Simulation summary

According to SevenNet-0 (machine-learned potential), Ta7Cr [#65] (remark: without LO-TO splitting) has a top optical phonon of 141 cm-1.
At the PET-OMat-S+D3(BJ) (machine-learned potential) level, ZrSn2S4Se2 [#8] (biaxially strained by +1.5% in the (010) plane) (remark: without LO-TO splitting) shows a top optical phonon of 317 cm-1.
According to DFT (r2SCAN), Rb2AuBr [#225] (remark: without LO-TO splitting) has a top optical phonon of 76 cm-1.
At the N12 level, GaAl3AsSb3 [Amm2] (at 1 GPa) (remark: without LO-TO splitting) shows a top optical phonon of 357 cm-1.
At the PET-OMat-S (machine-learned potential) level, Zr2NbNi2 [#71] (remark: without LO-TO splitting) shows a top optical phonon of 260 cm-1.
At the hybrid DFT (HSE06) level, ZrTiPd [P4/nmm] (-1.6% biaxial strain in the (001) plane) (remark: without LO-TO splitting) shows a top optical phonon of 303 cm-1.
At the PET-OMat-S (machine-learned potential) level, B19 TiPt [#51] (+4.5% strain along [001], no Poisson relaxation) (remark: without LO-TO splitting) shows a top optical phonon of 225 cm-1.
According to DFT (r2SCAN), InPS3 [#71] (remark: without LO-TO splitting) has a top optical phonon of 640 cm-1.
According to DFT (LDA), Bi3PS2 [#71] (remark: without LO-TO splitting) has a top optical phonon of 228 cm-1.
According to DFT (r2SCAN), MgCdSSe [P3m1] (at 3 GPa) (remark: without LO-TO splitting) has a top optical phonon of 350 cm-1.
According to HSE12s, Mn2N [#194] (biaxially strained by +2.4% in the (0001) plane) (remark: without LO-TO splitting) has a top optical phonon of 630 cm-1.
According to hybrid DFT (HSE06), ScRhAu2 [#123] (under uniaxial strain of -3% in the [110] direction) (remark: without LO-TO splitting) has a top optical phonon of 222 cm-1.
According to DFT (r2SCAN), PbSc2SnO6 [#146] (remark: without LO-TO splitting) has a top optical phonon of 666 cm-1.
At the optB88-vdW level, PbHgSeTe [#187] (keeping the SnHgSeTe lattice) (remark: without LO-TO splitting) shows a top optical phonon of 144 cm-1.
According to DFT (r2SCAN), Cd2Mg2S3Se [#160] (remark: without LO-TO splitting) has a top optical phonon of 374 cm-1.
According to DFT-PBEsol, VIrCo [#194] (biaxially strained by +0.75% in the (0001) plane) (remark: without LO-TO splitting) has a top optical phonon of 295 cm-1.
According to DFT (r2SCAN), V7Pt [#139] (remark: without LO-TO splitting) has a top optical phonon of 322 cm-1.
According to hybrid DFT (HSE06), Ni6HfAl [#187] (remark: without LO-TO splitting) has a top optical phonon of 295 cm-1.
According to SOGGA11, Hg2ZnSeTe2 [#44] (under uniaxial strain of -1.2% in the [100] direction) (remark: without LO-TO splitting) has a top optical phonon of 171 cm-1.
At the MACE-MPA-0 (machine-learned potential) level, ScY3Ag2 [#123] (remark: without LO-TO splitting) shows a top optical phonon of 164 cm-1.
At the HSE06+D3(BJ) level, 1T-PdS2 (keeping the PdSe2 lattice) (remark: without LO-TO splitting) shows a top optical phonon of 332 cm-1. In the lab, PdS2 (Pbca) shows a highest zone-centre phonon of 482 cm⁻¹ (film, 10 nm, polarized Raman).
According to PET-OMAD-S (machine-learned potential), Rb2AuAgSe2 [#12] (remark: without LO-TO splitting) has a top optical phonon of 260 cm-1.
According to DFT-PBEsol, Mg6S5 [C2/m] (remark: without LO-TO splitting) has a top optical phonon of 353 cm-1.
According to DFT (r2SCAN), CaV2O6 [#12] (remark: without LO-TO splitting) has a top optical phonon of 1002 cm-1. In the lab, it shows a highest zone-centre phonon of 958 cm⁻¹ (powder, Raman spectroscopy).
At the DFT-PBEsol level, In3GaAl3As7 [R3m] (remark: without LO-TO splitting) shows a top optical phonon of 369 cm-1.
At the rVV10 level, bismuthinite (Bi2S3) [#62] (under uniaxial strain of -1.6% in the [001] direction) (remark: without LO-TO splitting) shows a top optical phonon of 279 cm-1.
At the r²SCAN+rVV10 level, GaGeTe [#12] (under uniaxial strain of +2.25% in the [100] direction) (remark: without LO-TO splitting) shows a top optical phonon of 294 cm-1. As measured, unstrained GaGeTe (alpha, trigonal layered, R-3m) has a highest zone-centre phonon of 296 cm⁻¹ (300 K, Raman scattering).
At the hybrid DFT (HSE06) level, TaSi4C4Sn [#156] (remark: without LO-TO splitting) shows a top optical phonon of 933 cm-1.
At the HISS level, TaFeRh2 [#123] (remark: doubtful: it relaxed to a cell whose proportions differ from the given one's by over 8%; without LO-TO splitting) shows a top optical phonon of 258 cm-1.
According to DFT-PBEsol, MoNi5 [#65] (external pressure of 4 GPa) (remark: without LO-TO splitting) has a top optical phonon of 284 cm-1.
According to HSE06+D3(BJ), Sc3AsS2Se4 [#8] (+2.25% strain along [010], no Poisson relaxation) (remark: without LO-TO splitting) has a top optical phonon of 337 cm-1.
According to PET-OMAD-S (machine-learned potential), Cu2HgSiSeTe3 [#8] (remark: without LO-TO splitting) has a top optical phonon of 364 cm-1.